{"compound": "FeB-type HfSi", "system": "(001) surface plane, film 7.8 angstroms in thickness", "method": "revPBE", "theoretical VBM–CBM gap [eV]": 0.0}
{"compound": "PbSiCTe", "space_group": "R3m, No. 160", "method": "DFT-LDA", "theoretical VBM–CBM gap [eV]": 0.0}
{"compound": "Bi2Sb2Se3Te3", "space_group": "Pm, No. 6", "system": "2D sheet, 1 ML", "method": "HSE06+D3(BJ)", "theoretical VBM–CBM gap [eV]": 0.8}
{"compound": "Nb2VB3", "space_group": "I4/mmm", "method": "DFT-LDA", "theoretical VBM–CBM gap [eV]": 0.0}
{"compound": "B3 MgSe", "system": "(110) surface plane, film 10.5 angstroms in thickness", "method": "HSE06@PBE", "theoretical VBM–CBM gap [eV]": 3.7, "observed": "bulk MgSe (zincblende, F-43m): band gap = 4.0 eV"}
{"compound": "LaYTa2O8", "space_group": "P2, No. 3", "method": "HSE", "theoretical VBM–CBM gap [eV]": 5.6}
{"compound": "Sb2S3", "space_group": "Pnma, No. 62", "method": "PBE0@PBE", "theoretical VBM–CBM gap [eV]": 2.3, "observed": "band gap = 1.7 eV (orthorhombic stibnite, single crystal, optical absorption)"}
{"compound": "Ca3AsBr3", "space_group": "Pm-3m, No. 221", "method": "HSE06@PBE", "theoretical VBM–CBM gap [eV]": 2.7}
{"compound": "orthorhombic Sb2Se3", "system": "2D sheet, 2 monolayers", "method": "TPSS", "theoretical VBM–CBM gap [eV]": 0.8, "observed": "bulk Sb2Se3 (orthorhombic, (Sb2Se3)n ribbons along c, Pnma): band gap = 1.29 eV (single crystal, 300 K, optical absorption)"}
{"compound": "4H-GaSe", "system": "2D sheet, 3 monolayers", "method": "HSE06@PBE", "theoretical VBM–CBM gap [eV]": 2.0, "observed": "GaSe (P63mc): band gap = 3.5 eV (film, 1 layer, 77 K, scanning tunnelling spectroscopy)"}
{"compound": "theta-Al2O3", "space_group": "C2/m, No. 12", "system": "(100) surface plane, film 22.9 angstroms in thickness", "method": "HSE06@PBE", "theoretical VBM–CBM gap [eV]": 6.2, "observed": "bulk Al2O3 (θ, C2/m): band gap = 7.4 eV"}
{"compound": "In3As2Sb", "space_group": "P3m1", "method": "GGA-PBE", "theoretical VBM–CBM gap [eV]": 0.0}
{"compound": "MoCrSi2", "space_group": "P2_1, No. 4", "method": "RPBE", "theoretical VBM–CBM gap [eV]": 0.0}
{"compound": "InGaP2", "space_group": "P3m1, No. 156", "system": "(11-20) surface plane, film 10.0 angstroms in thickness", "method": "HSE06@PBE", "theoretical VBM–CBM gap [eV]": 2.1, "observed": "bulk Ga0.5In0.5P (alloy, F-43m): band gap = 1.9 eV (298 K, direct, random alloy (disordered Ga/In))"}
{"compound": "TaNbWSe6", "space_group": "Cm", "method": "r2SCAN+D3(BJ)-ATM", "theoretical VBM–CBM gap [eV]": 0.0}
{"compound": "BaBiO2Br", "space_group": "I4mm, No. 107", "method": "HSE", "theoretical VBM–CBM gap [eV]": 2.8}
{"compound": "α-quartz GeO2", "system": "(0001) surface plane, film 5.6 angstroms in thickness", "method": "HSE06@PBE", "theoretical VBM–CBM gap [eV]": 3.9, "observed": "bulk GeO2 (hexagonal, quartz type, P3121): band gap = 6.6 eV"}
{"compound": "CdZnS2", "space_group": "P3m1", "method": "AM05", "theoretical VBM–CBM gap [eV]": 1.5}
{"compound": "HfW", "space_group": "Pm-3m, No. 221", "method": "GGA-PBEsol", "theoretical VBM–CBM gap [eV]": 0.0}
{"compound": "Ge2SSe", "space_group": "Pmc21", "system": "sheet, 1 layer", "method": "PBE0@PBE", "theoretical VBM–CBM gap [eV]": 2.4, "observed": "bulk Ge2SSe (alloy, Pnma): band gap = 1.38 eV (polarised absorption and photoreflectance)"}
{"compound": "AuCu3-type YIn3", "system": "(111) surface plane, film 5.3 angstroms in thickness", "method": "DFT-LDA", "theoretical VBM–CBM gap [eV]": 0.0, "observed": "bulk YIn3 (Pm-3m): band gap = 0 eV (a metal, no gap)"}
{"compound": "MgSiO3", "space_group": "C2/m, No. 12", "method": "AM05", "theoretical VBM–CBM gap [eV]": 4.5, "observed": "MgSiO3 (enstatite, Pbca): band gap = 8.8 eV (300 K, normal-incidence specular reflectance)"}
{"compound": "CdHgZnTe3", "space_group": "Imm2, No. 44", "system": "(010) surface plane, film 4.6 angstroms in thickness", "method": "HSE06@PBE", "theoretical VBM–CBM gap [eV]": 2.3}
{"compound": "Al2CTe", "space_group": "R3m, No. 160", "method": "r²SCAN", "theoretical VBM–CBM gap [eV]": 0.2}
{"compound": "Na3AgF4", "space_group": "Pm-3m, No. 221", "method": "GGA-PBEsol", "theoretical VBM–CBM gap [eV]": 1.1}
{"compound": "In3GaAsP3", "space_group": "Pm, No. 6", "method": "PBE+D3(BJ)", "theoretical VBM–CBM gap [eV]": 0.3}
{"compound": "LuNbO4", "space_group": "P2_1, No. 4", "system": "(001) surface plane, film 16.0 angstroms in thickness", "method": "GGA-PBE", "theoretical VBM–CBM gap [eV]": 2.5}
{"compound": "HgZnSeTe", "space_group": "P3m1, No. 156", "method": "r²SCAN", "remark": "doubtful: the gap is so narrow that the bands may be crossed or inverted", "theoretical VBM–CBM gap [eV]": 0.1}
{"compound": "CdBrCl", "space_group": "Cm, No. 8", "method": "PBE0@PBE", "theoretical VBM–CBM gap [eV]": 4.8}
{"compound": "Zn5S2Se2Te", "space_group": "I-4m2, No. 119", "method": "PBE+D3(BJ)", "theoretical VBM–CBM gap [eV]": 1.0}
{"compound": "Ag2ClI", "space_group": "P4mm, No. 99", "method": "HSE", "theoretical VBM–CBM gap [eV]": 2.5}
{"compound": "Ga2TeS", "system": "sheet", "method": "DFT-LDA", "theoretical VBM–CBM gap [eV]": 0.9}